According to r2SCAN+rVV10, Ni2LuB2C in No. 139 has a cell volume per atom of 10 Å³ per atom.
In the lab, Ge (Fd-3m) shows a = 5.657 Å (300 K). According to vdW-DF3-opt2, Ge has a unit-cell parameter a of 5.718 Å.
In the lab, Nb3Br8 (R-3m) shows a volume of 25.64 Å³/atom (diffraction). At the PBE level, Nb3Br8 in No. 166 shows a cell volume per atom of 29 Å³ per atom.
At the HSE06 level, Ag shows an elastic stiffness coefficient c33 of 105 GPa.
In experiments on V3Sn (Pm-3n), a = 4.96 Å (X-ray diffraction). According to r2SCANh, A15 V3Sn in Pm-3n has a unit-cell parameter a of 5.070 Å.
When HgTe (F-43m) is measured, the volume is 33.85 Å³/atom (diffraction). At the PBE+D3 level, HgTe in F-43m shows a cell volume per atom of 35 Å³ per atom.
In the lab, V2Ba3O8 (R-3m) shows a = 5.781, c = 21.289 Å (powder X-ray diffraction). According to r2SCAN+rVV10, gurimite (V2Ba3O8) has a unit-cell parameter a of 5.750 Å and a lattice parameter c of 21.286 Å.
When KF (Fm-3m) is measured, a = 5.35 Å (rock-salt, 298 K). At the vdW-DF2 level, carobbiite (KF) shows a unit-cell parameter a of 5.393 Å.
Measurements on Li2O (Fm-3m) find a bulk modulus of 82 GPa (300 K, from elastic constants by inelastic neutron scattering). At the PBE+D3 level, antifluorite Li2O shows a bulk modulus B of 90 GPa.
Experimentally, CdSiP2 (I-42d) has a smallest direct gap of 2.65 eV (chalcopyrite, 293 K, thermoreflectance). At the QSGW with the vertex level, chalcopyrite CdSiP2 (on the r2SCAN structure) shows a calculated Eg (direct) of 2.24 eV.
When BiSI (Pnma) is measured, a = 8.516, b = 4.176, c = 10.264 Å (powder, 300 K, synchrotron XRD, on the paper's own axes). According to revPBE+D3, demicheleite-(I) (BiSI) has a unit-cell parameter a of 8.344 Å, a cell length b of 4.158 Å and a lattice parameter c of 9.970 Å.
Measurements on Pt2Pr (Fd-3m) find a = 7.709 Å. According to PBE+D3, Pt2Pr in No. 227 has a unit-cell parameter a of 7.750 Å.
Experimentally, PbBrF (P4/nmm) has a = 4.188, c = 7.605 Å (tetragonal). At the r2SCAN+D3 level, PbBrF in P4/nmm shows a unit-cell parameter a of 4.171 Å and a lattice parameter c of 7.604 Å.
According to revPBE+D3, Au2Sc in No. 139 has a cell volume per atom of 18 Å³ per atom.
Experiment gives Pb5S2I6 (C2/m) a band gap of 1.73 eV (diffuse reflectance). According to optB88-vdW, Pb5S2I6 in No. 12 has a calculated Eg (direct) of 1.76 eV.
When InAgTe2 (I-42d) is measured, the smallest direct gap is 1.12 eV (300 K, absorption). At the GLLB-SC level, chalcopyrite InAgTe2 (on the r2SCAN+rVV10 structure) shows a calculated Eg (direct) of 0.67 eV.
As measured, AuTi (P4/nmm) has a = 3.335, c = 6.028 Å. According to PBE+D3, B11 AuTi has a unit-cell parameter a of 3.302 Å and a lattice parameter c of 6.032 Å.
At the PBE level, wurtzite-derived Zn2PN3 shows a calculated Eg (direct) of 3.21 eV.
As measured, Al2Os (I4/mmm) has a = 3.162, c = 8.302 Å (MoSi2 type). At the LAK level, MoSi2-type Al2Os shows a unit-cell parameter a of 3.169 Å and a lattice parameter c of 8.316 Å.
At the CAM-B3LYP level, ReK2H9 in No. 189 (on the r2SCAN structure) shows a calculated energy gap of 9.5 eV.
When In2Te3 (F-43m) is measured, the volume is 35.18 Å³/atom (diffraction). At the MS2 level, In2Te3 in No. 44 shows a cell volume per atom of 36 Å³ per atom.
According to rev-vdW-DF2, Be4Si2O9H2 in No. 36 has an elastic stiffness coefficient c33 of 225 GPa, an elastic stiffness coefficient c44 of 91.0 GPa and an elastic stiffness coefficient c66 of 60.8 GPa.
According to vdW-DF3-opt2, InTi2C in No. 194 has a rigidity modulus μ of the isotropic aggregate of 102 GPa, a polycrystalline Young's modulus E of 244 GPa, an isotropic Poisson's ratio of 0.200, an elastic stiffness coefficient c11 of 295 GPa, an elastic stiffness coefficient c12 of 70.6 GPa and an elastic stiffness coefficient c13 of 59.6 GPa.
Experimentally, Li2Se (Fm-3m) has a = 6.005 Å (antifluorite). According to optB86b-vdW, antifluorite Li2Se has a unit-cell parameter a of 5.983 Å.